Computed values

Task: estimate the r2SCAN linear response result for infinite-layer SrFeO2 (No. 123).
Answer: width of the magnon spectrum calculated by linear response 87 meV, paramagnetic Curie temperature θ_p from linear-response theory -504 K and magnon velocity from linear response 33.4 km/s

Q: What does r2SCAN meta-GGA give for hexagonal beryllium molybdenum nitride (Be2MoN3) (No. 194)?
A: The E_f is -0.81 eV/atom.

Experimentally, NiS (phase not stated) has a cohesive energy of 189 kcal/mol, or 4.1 eV per atom. Experimentally, NiS (rhombohedral, R3m) has a density of 5.5 g/cm³.
Q: What does r2SCAN meta-GGA give for cubic nickel sulfide (NiS) (No. 216)?
A: The density is 4.82 g/cm3, the energy of cohesion is 4.22 eV/atom and the density of states at the Fermi energy is 0.957 per eV per atom.

Task: estimate the DFT (PBEsol) result for rhombohedral rubidium samarium scandium telluride (Rb2SmScTe4) (No. 166).
Answer: average volume per atom 35.1 Å³ per atom

When AgCrO2 (R-3m) is measured, the density is 6.63 g/cm³ (delafossite type).
Task: estimate the r2SCAN+U result for 3R-AgCrO2.
Answer: density 6.66 g/cm3

Task: estimate the r2SCAN meta-GGA result for orthorhombic cobalt hydride (Co8H) (No. 65).
Answer: net magnetization 1.62 Bohr magnetons per atom

Task: estimate the a fit to the RPA's screening (on r2SCAN's bands) result for rhombohedral potassium strontium chloride (KSrCl3) (No. 161).
Answer: screening parameter μ 1.25 Å⁻¹

Task: estimate the r2SCAN+rVV10 result for orthorhombic Fr2PdBr2Cl2 (No. 64).
Answer: average volume per atom 35.0 Å³ per atom

Task: estimate the r2SCAN meta-GGA result for KGd5S6 (P-3m1).
Answer: highest magnetic moment on any atom 7.04 μB, magnetisation μ_0M 0.30 T, magnitude of the spin polarization at the Fermi level 11 % and ferromagnetic stabilization energy relative to the lowest competing magnetic order -36 meV per magnetic atom

Q: What does DD-RSH-CAM with spin-orbit coupling give for tetragonal ordered Hg0.5Cd0.5S (No. 122)?
A: The calculated DD-RSH-CAM E_g(min. direct) − E_g(fundamental) is 0.00 eV.

Task: estimate the r2SCAN meta-GGA result for monoclinic lithium silver bismuth oxide (Li2AgBiO4) (No. 10).
Answer: net magnetization 0.00 Bohr magnetons per atom

Task: estimate the DFT (PBE) result for Ni7As (Fm-3m).
Answer: incompressibility 187 GPa

Q: What does DFT (PBE) give for monoclinic KB2H7 (No. 8) (spin polarisation off)?
A: The E_f is -0.24 eV/atom.

Task: estimate the HSEsol result for tetragonal sodium aluminum sulfide (NaAlS2) (No. 140).
Answer: net magnetization 0.00 Bohr magnetons per atom

Q: What does r2SCAN meta-GGA give for tetragonal yttrium nickel gallium germanide (YNiGa3Ge) (No. 107)?
A: The density is 6.86 g/cm3, the energy relative to the most stable decomposition products is 24 meV atom⁻¹, the energy of cohesion is 4.06 eV/atom and the density of states at the Fermi energy is 0.36 per eV per atom.

In experiments on UO2Cl2 (Pnma), the formation enthalpy is -302.9 kcal/mol (298 K).
Q: What does r2SCAN+rVV10 give for orthorhombic UO2Cl2 (No. 62)?
A: The E_f is -2.65 eV/atom.

In experiments on MgB2 (P6/mmm), the shear modulus is 115.6 GPa (polycrystal, 295 K, resonant ultrasound spectroscopy) and the Young's modulus is 273.5 GPa (ceramic, resonant ultrasound spectroscopy).
Q: What does r2SCAN meta-GGA give for AlB2-type MgB2?
A: The rigidity modulus is 128 GPa and the elastic modulus (E) is 300 GPa.

Q: What does r2SCAN+rVV10 give for trigonal FeRh2O5H (No. 164)?
A: The average volume per atom is 9.9 Å³ per atom.

Task: estimate the DFT (PBE) result for cubic lithium ruthenium silicide (LiRu2Si) (No. 225).
Answer: E_f -0.33 eV/atom

Q: What does DFT (PBE) give for orthorhombic europium gold germanide (EuAuGe) (No. 44)?
A: The E_f is -0.77 eV/atom.

Q: What does DFT (PBE) give for TiW2B6 (P63/mmc)?
A: The E_f is -0.46 eV/atom.

Task: estimate the G0W0 with spin-orbit coupling result for vacancy-ordered double perovskite K2PtBr6.
Answer: calculated electronic band gap 3.00 eV

Task: estimate the r2SCAN+U result for tetragonal rubidium iron chloride (Rb2FeCl4) (No. 139).
Answer: highest magnetic moment on any atom 3.60 μB, magnetisation μ_0M 0.00 T and ferromagnetic stabilization energy relative to the lowest competing magnetic order -40 meV per magnetic atom

Q: What does HSE06 hybrid DFT give for hexagonal nickel manganese sulfide (NiMnS2) (No. 186)?
A: The density is 4.62 g/cm3.